Formula; Space group; System; Method; Remark; Result; lab value
TaTiC2; P4/mmm; +2.4% uniaxial strain along [100], other dimensions held; SCAN; -; "mean density of states in a window of roughly ±0.2 eV centred on EF 0.285 states/eV per atom; average Fermi velocity 7.320 10⁵ m/s"; -
LaGdCuO4; I4mm; -; MACE-MPA-0 (machine-learned potential); without LO-TO splitting; highest Γ-point phonon frequency 483 cm⁻¹; -
MgNi6P4; P-6m2; -; DFT-PBE; -; magnetic moment per atom 0.00 Bohr magnetons per atom; -
ZrPtCo2Si4; Pm; at 8 GPa; PET-OMat-S (machine-learned potential); -; atomic volume 13.4 Å3/atom; -
MnFePd6; Fm-3m; +3% (001) biaxial strain; DFT-PBEsol; -; magnetic moment per atom 1.11 Bohr magnetons per atom; -
ordered InSe0.75S0.25; R3m; -1.6% (0001) biaxial strain; r2SCAN+D3(BJ); -; electron effective mass 0.12 m_0; -
BaSrRu2O6; Fm-3m; -; DFT-PBEsol; -; atomic volume 12.3 Å3/atom; -
SbB3N4; Imm2; -; PBE+D3; -; mean density of states in a window of roughly ±0.2 eV centred on EF 0.208 states/eV per atom; -
CrTiN2; P4/mmm; -; DFT-PBE; -; formation energy from the elements -1.10 eV atom⁻¹; -
ordered TiTe1.5S0.5; -; ultrathin sheet; DFT (LDA); -; mean density of states in a window of roughly ±0.2 eV centred on EF 0.654 states/eV per atom; -
2H-GaP; -; -; DFT-PBEsol; -; atomic volume 20.1 Å3/atom; GaP (F-43m): volume = 20.24 Å³/atom (diffraction)
GeSSe; P3m1; -2.4% (0001) biaxial strain; PBE+D3(BJ); -; atomic volume 20.1 Å3/atom; -
PtS2; P-3m1; -; vdW-DF-cx; -; incompressibility 65 GPa; -
KMgSb; P4/nmm; -; DFT-PBEsol; -; computed lowest direct bandgap 1.338 eV; -
Eu2SmAl11; Immm; -; PBE+U; -; atomic volume 20.6 Å3/atom; -
SnSeTe; P3m1; +2% (0001) biaxial strain; DFT-PBE; -; "mean density of states in a window of roughly ±0.2 eV centred on EF 0.523 states/eV per atom; average Fermi velocity 7.548 10⁵ m/s"; -
SnGeSi10; Cm; -; DFT-PBEsol; doubtful: it includes the strain energy of another functional's geometry; formation energy from the elements 0.05 eV atom⁻¹; -
HfP; Fm-3m; -; DFT-PBE; -; incompressibility 147 GPa; -
rock salt ScS; Fm-3m; -1% (001) biaxial strain; DFT-PBEsol; -; atomic volume 16.8 Å3/atom; unstrained ScS (Fm-3m): volume = 17.23 Å³/atom (diffraction)
PbBi2TiO6; R3; (0001) biaxial strain, ε∥ = +2%, ε⊥ = 0; DFT-PBEsol; -; static dielectric constant ε0 50.7; -
InAlO3; R3; -; GLLB-SC; -; electron effective mass 0.35 m_0; -
MoVTe4; -; ultrathin sheet; WC; -; computed band gap 0.00 eV; -
AuNaTe4; P2/c; -; DFT-PBE; -; formation energy from the elements -0.26 eV atom⁻¹; -
SnMoS4; P-6m2; -; r2SCAN+D3(BJ); doubtful: the gap is so narrow that the bands may be inverted; directionally averaged hole effective mass (harmonic mean) 0.928 m_0; -